First-principles data

## B11 TiAu (P4/nmm, no. 129), -0.8% uniaxial strain along [001]
HSE06 results
calculated band gap E_g: 0.00 eV

## C20F18 (C2)
DSH results
calculated band gap E_g: 6.60 eV

## strontium indium oxide (Ama2, no. 40), +0.75% biaxial strain in the (001) plane
HSE06 results
calculated band gap E_g: 2.83 eV
experiment: unstrained SrIn2O4 (orthorhombic, Pnma): band gap 3.67 eV (powder, diffuse reflectance)

## MgPt₅P (P4/mmm, no. 123)
LAK results
calculated band gap E_g: 0.00 eV

## CaCuO2 (P4/mmm), +3.6% shear strain between [001] and [100]
WC results
calculated band gap E_g: 0.00 eV
experiment: unstrained CaCuO2 (P4/mmm): band gap 1.5 eV

## AuSnSb (P213)
BEEF-vdW results
calculated band gap E_g: 0.00 eV

## MgPbS₂ (Pmc2₁, no. 26)
LDA (VWN) results
calculated band gap E_g: 1.80 eV

## SrCa₃MgIn₃ (R3m, no. 160), R3m order with 50% unlike pairs
HSE06 results
calculated band gap E_g: 0.00 eV

## LiAgIn₂Sn₂Se₈ (Imm2, no. 44)
PBE0 results
calculated band gap E_g: 1.59 eV

## KCN5O2 (Cc), -1.5% biaxial strain in the (001) plane
HSE06 results
calculated band gap E_g: 4.37 eV

## NaNi₂Ga (P6₃/mmc, no. 194)
HSE06 results
calculated band gap E_g: 0.00 eV

## As2S3 (P-1), +1.5% uniaxial strain along [010], other dimensions held
MS-B86bl results
calculated band gap E_g: 2.30 eV
experiment: unstrained As2S3 (amorphous): optical gap 2.4 eV (298 K, Tauc gap, approximate, optical absorption)